{"compound": "ordered Nb0.5Ta0.5Si", "space_group": "Pmm2", "system": "under an applied pressure of 2.5 GPa", "method": "r²SCAN", "volume per atom [Å³/atom]": 15}
{"compound": "ScLi", "space_group": "P4/nmm", "system": "P4/nmm ordering, 17% unlike pairs", "method": "GGA-PBE", "remark": "doubtful: it includes the strain energy of another functional's geometry", "enthalpy of formation [eV atom⁻¹]": 0.1}
{"compound": "MnTiCa2O6", "space_group": "P4/mmm", "method": "revPBE", "remark": "not the ground state", "magnetic moment per atom [Bohr magnetons per atom]": 0.3}
{"compound": "α-lead dioxide", "system": "ε_biax = -1% in the (100) plane", "method": "LDA", "remark": "doubtful: it relaxed to a cell whose proportions differ from the given one's by over 8%; without LO-TO splitting", "highest phonon wavenumber at q = 0 (without LO–TO splitting) [1/cm]": 589, "measured": "unstrained PbO2 (P42/mnm): highest zone-centre phonon 653 cm⁻¹ (Raman)"}
{"compound": "ordered Mg0.25Cd0.25Zn0.5Se", "space_group": "Pm", "system": "ε_biax = -0.8% in the (001) plane", "method": "PET-MAD-S 1.6+D3(BJ) (machine-learned potential)", "E(ε) − E(0) [meV/atom]": 0.967, "half-trace of the in-plane stress tensor (compression negative) [GPa]": -0.765}
{"compound": "Al2O3", "space_group": "R-3", "method": "MACE-MPA-0+D3(BJ) (machine-learned potential)", "volume per atom [Å³/atom]": 9, "measured": "Al2O3 (R-3c): volume 8.49 Å³/atom (298 K, diffraction)"}
{"compound": "ordered Sn0.5Ge0.5S", "space_group": "Cm", "method": "GGA-PBE", "crystallographic density Dx [g/cm³]": 4.550, "mean nearest-neighbour (NN) spacing [Å]": 2.608, "cell length a [Å]": 7.227, "unit-cell parameter b [Å]": 3.959, "c-axis lattice parameter [Å]": 6.874, "angle β between the conventional lattice vectors a and c [deg]": 108.5}
{"compound": "HfSi2", "space_group": "Fddd", "method": "r²SCAN", "volume per atom [Å³/atom]": 16, "measured": "HfSi2 (Cmcm): volume 16.23 Å³/atom (diffraction)"}
{"compound": "Pb3Si5", "space_group": "Amm2", "method": "LDA", "near-Fermi-level density of states (DOS, window half-width ≈ 0.2 eV) [states/eV per atom]": 0.156}
{"compound": "γ-pentaniobium trisilicide", "system": "under an applied pressure of 8 GPa", "method": "GGA-PBE", "cell length a [Å]": 7.469, "c-axis lattice parameter [Å]": 5.198, "crystallographic density Dx [g/cm³]": 7.257, "mean nearest-neighbour (NN) spacing [Å]": 2.583, "shortest Nb–X distance (X in the first shell) [Å]": 2.577, "largest Nb–ligand distance in the first coordination shell [Å]": 3.213, "measured": "Nb5Si3 (D8_8, P63/mcm) at ambient pressure: a = 7.52, c = 5.238 Å; Nb5Si3 (hexagonal, P63/mcm) at ambient pressure: density 7.05 g/cm³ (stabilized by carbon, nitrogen and boron)"}
{"compound": "AgAl", "space_group": "R-3m", "method": "GGA-PBEsol", "near-Fermi-level density of states (DOS, window half-width ≈ 0.2 eV) [states/eV per atom]": 0.347}
{"compound": "ordered Mg0.75Zn0.25O", "space_group": "Imm2", "method": "GGA-PBEsol", "me* [m0]": 0.30}
{"compound": "GeZrO3", "space_group": "Pnma", "method": "GGA-PBE", "me* [m0]": 1.30}
{"compound": "geikielite (magnesium titanate)", "method": "PBEsol+U", "remark": "doubtful", "me* [m0]": 3.48}
{"compound": "SnSi2Ge3", "space_group": "Cc", "system": "ε_biax = +1.5% in the (001) plane", "method": "r²SCAN", "volume per atom [Å³/atom]": 24}
{"compound": "ordered Ti2In0.5Al0.5O", "space_group": "P-6m2", "system": "ε_biax = -1.6% in the (10-10) plane", "method": "optB88-vdW", "near-Fermi-level density of states (DOS, window half-width ≈ 0.2 eV) [states/eV per atom]": 0.631}
{"compound": "SnPbGe2", "space_group": "P-4m2", "system": "-0.5% biaxial strain in the (110) plane", "method": "GGA-PBEsol", "ε⊥ (normal to the (110) plane) [%]": 0.498}
{"compound": "tetragonal rutile tin dioxide", "system": "ε_biax = +3.6% in the (001) plane", "method": "LAK", "volume per atom [Å³/atom]": 13, "measured": "unstrained SnO2 (P42/mnm): volume 11.92 Å³/atom (diffraction)"}
{"compound": "FeMnSSe", "system": "2D form", "method": "HSEsol", "remark": "doubtful", "magnetic moment per atom [Bohr magnetons per atom]": 0.2}
{"compound": "Cu2ScGaO4", "space_group": "P312", "method": "GGA-PBE", "enthalpy of formation [eV atom⁻¹]": -1.8}
{"compound": "MgS", "space_group": "F-43m", "method": "r2SCAN+D4", "isotropic Poisson ratio (VRH)": 0.348, "polycrystalline longitudinal sound velocity [km s⁻¹]": 6.577, "polycrystalline transverse sound velocity [km s⁻¹]": 3.179, "θD from the mean sound velocity [K]": 377.6}
{"compound": "ReMnAl2Pb2", "space_group": "P-4m2", "method": "GGA-PBEsol", "magnetic moment per atom [Bohr magnetons per atom]": 0.5}
{"compound": "KCrS2", "space_group": "R-3m", "method": "B3LYP", "theoretical E_gap [eV]": 2.8}
{"compound": "NdGa", "space_group": "Cmcm", "system": "-2% biaxial strain in the (010) plane", "method": "GGA-PBE", "cell length a [Å]": 4.451, "unit-cell parameter b [Å]": 11.50, "c-axis lattice parameter [Å]": 4.105, "crystallographic density Dx [g/cm³]": 6.760, "mean nearest-neighbour (NN) spacing [Å]": 2.873, "shortest Ga–X distance (X in the first shell) [Å]": 2.604, "measured": "NdGa (Cmcm): a = 4.435, b = 11.23, c = 4.182 Å (diffraction, on the paper's own axes)"}
{"compound": "MoSnS4", "space_group": "P-6m2", "method": "vdW-DF-C09", "remark": "doubtful: the cell is unstable against strain in DFT", "modulus of rigidity (Hill average) [GPa]": 25.76, "Hill-averaged Young's modulus [GPa]": 67.06, "C11 [GPa]": 185.8, "C12 [GPa]": 61.22, "C13 [GPa]": 13.37, "C33 [GPa]": 58.50}
{"compound": "bismuth chloride (BiCl3)", "system": "2D form", "method": "HSE", "theoretical E_gap [eV]": 4.4}
{"compound": "germanium telluride (GeTe)", "space_group": "P63/mmc", "method": "r²SCAN", "enthalpy of formation [eV atom⁻¹]": 0.1, "measured": "GeTe (R3m): formation enthalpy -7.8 kcal/mol (298 K)"}
{"compound": "ordered Si0.5Ge0.5", "space_group": "P3m1", "system": "under an applied pressure of 1 GPa", "method": "Tersoff (force field)", "volume per atom [Å³/atom]": 21}
{"compound": "ordered CoNiSi0.5Ge0.5", "space_group": "Pm", "system": "+1.5% [001] uniaxial strain", "method": "PET-OMat-S (machine-learned potential)", "volume per atom [Å³/atom]": 11}
{"compound": "Cd6S5Se", "space_group": "P-3m1", "method": "GGA-PBEsol", "remark": "doubtful", "near-Fermi-level density of states (DOS, window half-width ≈ 0.4 eV) [states/eV per atom]": 0.097}
{"compound": "SiWS5", "space_group": "I4mm", "method": "GGA-PBEsol", "crystallographic density Dx [g/cm³]": 3.083, "mean nearest-neighbour (NN) spacing [Å]": 2.230, "cell length a [Å]": 6.220, "c-axis lattice parameter [Å]": 10.36, "average distance from the S site to its 2 nearest neighbors [Å]": 2.273}
{"compound": "titanium orthosilicate (TiSiO4)", "space_group": "Cmmm", "system": "ε_biax = -1.5% in the (010) plane", "method": "PET-OMat-S (machine-learned potential)", "volume per atom [Å³/atom]": 9}